Task: estimate the r²SCAN+rVV10 result for K2CuHgI5 (Cc).
Answer: average volume per atom 38.8 Å³/atom

Task: estimate the r²SCAN+U result for the manganese tungsten chloride MnWCl5 (P-6).
Answer: average volume per atom 30.3 Å³/atom

Q: What does HSEsol give for ordered Ba0.5Sr0.25Ca0.25O (P-3m1)?
A: The average volume per atom is 17.2 Å³/atom.

Q: What does r²SCAN+U give for Ni7O8 (Fm-3m)?
A: The average volume per atom is 9.5 Å³/atom.

Q: What does r2SCAN give for ordered Na0.5Li1.5PtBi (R3m)?
A: The average volume per atom is 18.6 Å³/atom.

Task: estimate the r2SCAN result for Li5Ir2Sn intermetallic (Pn-3m).
Answer: average volume per atom 14.4 Å³/atom

Q: What does r²SCAN+U+rVV10 give for the sodium titanium chloride Na2Ti3Cl8 (R-3m)?
A: The average volume per atom is 23.8 Å³/atom.
Experimentally, it has a volume of 24.20 Å³/atom (diffraction).

Q: What does r2SCAN give for the rubidium rhodium hydride Rb3RhH4 (I4/mmm)?
A: The average volume per atom is 18.9 Å³/atom.

Task: estimate the r2SCAN result for the rhodium vanadium germanide Rh2VGe (Fm-3m).
Answer: average volume per atom 13.9 Å³/atom

Q: What does HSE06 give for α-Ga2O3?
A: The average volume per atom is 9.6 Å³/atom.
In the lab, Ga2O3 (C2/m) shows a volume of 10.44 Å³/atom (273 K, diffraction).

Task: estimate the r2SCAN result for Li2RhPb intermetallic (P4/nmm).
Answer: average volume per atom 16.6 Å³/atom

Task: estimate the HSEsol result for the potassium zinc antimonide KZnSb (P-6m2).
Answer: average volume per atom 31.0 Å³/atom
In experiments on KZnSb (P63/mmc), the volume is 31.24 Å³/atom (diffraction).